First-principles data

Ti₅Nb (P6/mmm) was studied in RPA@r2SCAN, where its ΔEf equals 0.06 eV/atom.

Within MEAM (force field), AgCu (R-3m) (-0.75% uniaxial strain along [0001]) is found to have a ΔE vs. the undeformed cell of 0.375 meV atom⁻¹ and a uniaxial normal stress (compression negative) of -1.088 GPa.

84R-SiC was studied in DFT (PBEsol) (remark: without LO-TO splitting), where its maximum zone-center phonon frequency (no LO-TO splitting) equals 948 cm⁻¹. In the lab, SiC (3-layer polytype, F-43m) shows a highest zone-centre phonon of 795 cm⁻¹ (Raman).

Within r2SCAN+D3(BJ), Bi₂AsSe₂ (C2/m) (at 4 GPa) is found to have a cell volume per atom of 25.4 Å³ per atom.